NaMg32Pt16Sn15 in Fmm2 by DFT-PBEsol => calculated energy gap 0.00 eV
TiCoSi in Pnma by DFT (r2SCAN) => calculated energy gap 0.00 eV
AuEu₃ in Pnma by DFT (r2SCAN) => density 7.89 g/cm3, energy relative to the most stable decomposition products -6 meV atom⁻¹, E_coh 2.98 eV per atom, Fermi-level density of states 1.05 per eV per atom
wurtzite-derived TiZnN₂ by hybrid DFT (HSE06) => ΔH_f -0.97 eV per atom
PdRb₆Si₂ in R3̄m, (101̄1) surface plane by DFT (r2SCAN) (remark: perhaps lowered by a distortion) => surface energy γ 0.17 J m-2
ordered Sr₀.₅Ca₀.₅O₂ in P4/mmm by DFT (r2SCAN) => mean atomic volume 13.0 A^3/atom
K2PdSe2 in Immm by DFT (r2SCAN) => magnetic moment 0.00 μ_B/atom
AlCsO₂ in Fd3̄m, (111) surface plane by band alignment in G0W0 (on r2SCAN's bands) (remark: from the mean of two faces 1.7 eV apart; about 0.7 eV less on a face of like energy) => G₀W₀ ionisation potential (IP) 6.29 eV, depth of the G0W0 conduction band minimum below the vacuum level at the most stable surface -1.20 eV
Cu₃₂Ba₁₆O₃₁Se in Imm2 by hybrid DFT (HSE06) => calculated energy gap 2.61 eV
In2TeSe in P-6m2, (0001) surface by DFT (r2SCAN) => surface energy γ 0.03 J m-2
CaU2O6 in Immm by DFT (r2SCAN) => ΔH_f -3.56 eV per atom
BeAl2O4 in Pnma by r2SCAN+U (on a learned potential's structures, which DFT didn't relax again where its forces were small, with any size correction from that potential's own relaxations) => interstitial H migration barrier along the lowest-energy path 0.287 eV
Ho₂C₂Se in C2/c by DFT (r2SCAN) => mean atomic volume 17.8 A^3/atom
NdTlTe₂ in R3̄m, (0001) surface plane by r2SCAN+rVV10 (remark: may be polar) => surface energy γ 0.69 J m-2
Ta₂₄B₆Te₄₇S in Pm, NM calculation by r2SCAN+rVV10 => ΔH_f -0.49 eV per atom
FeZn15Sn16Sb16As16 in P1 by r2SCAN+rVV10 => density 5.67 g/cm3, energy relative to the most stable decomposition products 26 meV atom⁻¹, E_coh 2.94 eV per atom, Fermi-level density of states 0.00 per eV per atom
RuCo₃ in Pm3̄m, (111) surface plane by DFT (r2SCAN) => ΔE_ads(H₂O) at the r²SCAN level -0.54 eV, ΔE_ads(NH₃) at the r²SCAN level -1.03 eV, H₂O adsorption energy minus NH₃ adsorption energy with the r2SCAN meta-GGA functional 0.492 eV
PtHf₃N in Cmcm, (011) surface plane by DFT (r2SCAN) => workfunction 3.73 eV
Co₃La₄O₉ in Pnma by r2SCAN+U => bulk modulus K 114 GPa
YPd in Cmcm, (150) surface by DFT (r2SCAN) => surface energy γ 1.26 J m-2
Bi₄Pb₇Se₁₃ in C2/m by r2SCAN+rVV10 => mean atomic volume 29.1 A^3/atom [expt.: volume = 28.80 Å³/atom (300 K, diffraction)]
Zr₃NaTe₆ in P3̄1m by r2SCAN+rVV10 => ΔH_f -1.09 eV per atom
K₃GeTe₃ in C2/c by r2SCAN+rVV10 => calculated energy gap 1.48 eV
Al₃NiHf₂ in P6₃/mmc, (213̄0) surface plane by DFT (r2SCAN) => surface energy γ 2.03 J m-2
Ga₃Co₅ in Cmmm, (221) surface plane by DFT (r2SCAN) => surface energy γ 1.82 J m-2
Ra₃Te₂O₉ in P6₃/mmc by DFT (r2SCAN) => mean atomic volume 16.3 A^3/atom
Sn₄Cu₉Ba in I4/mcm by DFT (r2SCAN) => average formation energy E_f for a vacancy set 0.77 eV
CsSr2Nb3O10 in P4/mmm by DFT (r2SCAN) => bulk modulus K 97 GPa
Nb₂Ba₃O₇ in I4/mmm by r2SCAN+rVV10 => mean atomic volume 15.0 A^3/atom
HgSiN₂ in Pna2₁ by hybrid DFT (HSE06) => minimum direct CB1–CB2 splitting near the CBM (HSE06, up to 5 eV) 2.20 eV
La₃O₇P in C2/m by DFT (r2SCAN) => density 5.26 g/cm3, energy relative to the most stable decomposition products -27 meV atom⁻¹, E_coh 6.69 eV per atom
ordered PbTe₀.₅S₀.₅ in R3̄m, neutral S-site vacancy by DFT (r2SCAN) => vacancy-induced Δμ_tot 0.00 μ_B